* Rb2CaCdF6 [Fm-3m]: SevenNet-l3i5+D3(BJ) (machine-learned potential) incompressibility 53 GPa
* Cu2Al2SeS3 [C2]: HSE06 ΔHf -0.94 eV per atom
* LiAlS2 [R-3m]: PBEsol atomic volume 19.2 Å3/atom
* NaSr2LiCl6 [R3]: r²SCAN (remark: without LO-TO splitting) highest-frequency Γ mode without LO–TO splitting 223 cm⁻¹
* HfNbN2 [Pmma]: MS-B86bl ΔHf -1.30 eV per atom
* TaAlCu4 [F-43m]: SevenNet-l3i5 (machine-learned potential) incompressibility 147 GPa
* AuGeTe4 [C2/m]: MACE-MPA-0 (machine-learned potential) softest optical mode frequency at q = 0 (negative if unstable) 36.70 cm⁻¹
* PbSi3 [C2/m], on the lattice of GeSi3: PET-OMat-S (machine-learned potential) (remark: without LO-TO splitting) highest-frequency Γ mode without LO–TO splitting 585 cm⁻¹
* AlBAs2 [R3m], uniaxially strained by -2% along [1-100]: PBEsol softest optical mode frequency at q = 0 (negative if unstable) 82.67 cm⁻¹
* Ti2PdRhZn2In2 [P-4m2]: r²SCAN softest optical mode frequency at q = 0 (negative if unstable) -29.92 cm⁻¹
* ScRu2Ga [Fm-3m]: AM05 average DOS within approximately ±0.2 eV of the Fermi level 1.175 states/eV per atom, mean Fermi velocity ⟨vF⟩ 3.305 10⁵ m/s
* GaAuBi2 [R3m], at 6 GPa: AM05 atomic volume 28.1 Å3/atom
* Sc2SiGeO7 [Cm], -0.75% biaxial strain in the (001) plane: PBEsol (remark: without LO-TO splitting) highest-frequency Γ mode without LO–TO splitting 1071 cm⁻¹
* Ba3Y4O9 [R-3]: PBEsol hole effective mass (harmonic mean over directions) 1.216 m0, isotropic shear modulus μ (Hill approximation) 49.89 GPa, aggregate Young's modulus Y (VRH) 130.5 GPa, second-order elastic constant C11 189.9 GPa, second-order elastic constant C12 85.89 GPa
* Y2Ni2Te [P-6m2]: PET-OMat-S (machine-learned potential) atomic volume 22.3 Å3/atom
* AgPN2 [I-42d], at 16 GPa: r²SCAN volumetric strain -6.682 %
* InSbS4 [P2/m], uniaxially strained by -1% along [010]: r²SCAN0 calculated energy gap 2.01 eV
* BaSi2 [P6/mmm], uniaxially strained by -1% along [11-20]: HSE06 atomic volume 24.8 Å3/atom [expt.: unstrained BaSi2 (P6/mmm): volume 26.87 Å³/atom (diffraction)]
* Hf4TaW3Si4 [I-42m], -2.25% biaxial strain in the (001) plane, other dimensions held: PBEsol elastic strain energy 26.41 meV per atom, average in-plane normal stress (+ tensile, − compressive) -11.98 GPa
* Mg3PCl3 [Pm]: r²SCAN softest optical mode frequency at q = 0 (negative if unstable) 64.29 cm⁻¹, ⟨ε∞⟩ 3.135, mean long-wavelength refractive index 1.770
* LuZrN2 [R-3m]: r²SCAN ρλ perpendicular to the c-axis 11.17 10⁻¹⁶ Ω m², ρλ figure of merit for c-axis transport 11.20 10⁻¹⁶ Ω m²
* Sr4YSc7O16 [Pm]: PET-OMAD-S (machine-learned potential) atomic volume 12.5 Å3/atom
* Nb4Rh4Bi3Sb [P-43m]: MACE-MPA-0 (machine-learned potential) (remark: without LO-TO splitting) highest-frequency Γ mode without LO–TO splitting 188 cm⁻¹
* CaFI [P4/nmm]: LDA ΔHf -3.13 eV per atom